DFT results

Ta4GeC3 (#215)
functional: DFT (LDA)
remark: without LO-TO splitting
highest phonon wavenumber at q = 0 (without LO–TO splitting): 700 cm-1

elpasolite cesium sodium lanthanum chloride (#225)
functional: DFT-PBE
shear modulus (VRH average): 8.45 GPa
Hill Young's modulus EH: 21.69 GPa
elastic stiffness c11: 32.14 GPa
elastic stiffness c12: 8.90 GPa
elastic stiffness c44: 6.82 GPa

NbVO5 (#8), under biaxial strain of +3% in the (001) plane
functional: DFT-PBEsol
hole effective mass mh* harmonically averaged over directions: 2.299 m_e
total energy per atom referenced to zero strain: 22.18 meV per atom
average in-plane stress (tensile positive): 7.790 GPa

CsNaCd8Sb6 (#47)
functional: MACE-MPA-0 (machine-learned potential)
B0: 21 GPa

HfZrN2 (#123)
functional: RPBE
mean atomic volume: 12.1 Å³ per atom

CoCuAl2 (P3m1)
functional: DFT-PBEsol
mean atomic volume: 13.0 Å³ per atom

Fe2Co2Pt (#160)
functional: DFT-r2SCAN
unit-cell edge length a: 2.656 Å
c: 30.67 Å
ρ: 11.29 g cm⁻³
avg. NN distance rNN: 2.505 Å

TiSiC2 (#186)
functional: HSEsol
calculated Eg (direct): 1.678 eV

NiAl5 (#38)
functional: EAM (force field)
remark: doubtful: it relaxed to a cell whose proportions differ from the given one's by over 8%
B0: 87 GPa

Mg4S2SeTe (#156)
functional: DFT-HSE06
calculated bandgap: 2.22 eV

RhPt2Pd2Au3 (#10), under biaxial strain of -1% in the (001) plane
functional: DFT-PBE
calculated bandgap: 0.00 eV

Sb2Se2Te, 2D form, isotropic in-plane strain of -1.6%
functional: HSE06@PBE
calculated Eg (direct): 1.280 eV

WSSe (#164)
functional: GFN1-xTB (tight binding)
mean atomic volume: 17.9 Å³ per atom

iron(III) fluoride (#221), under biaxial strain of +0.8% in the (001) plane
functional: DFT-PBEsol
mean atomic volume: 14.6 Å³ per atom
lab value: unstrained FeF3 (R-3c): volume = 12.98 Å³/atom (diffraction)

Ge3Si5 (P3m1)
functional: DFT-PBE
unit-cell edge length a: 3.927 Å
c: 12.97 Å
ρ: 3.434 g cm⁻³
avg. NN distance rNN: 2.409 Å
minimum first-shell distance around Ge: 2.414 Å
largest Ge–ligand distance in the first coordination shell: 2.445 Å

Cr2WMoN4 (#156), under biaxial strain of -3.6% in the (0001) plane
functional: DFT-PBEsol
remark: doubtful
mean atomic volume: 8.5 Å³ per atom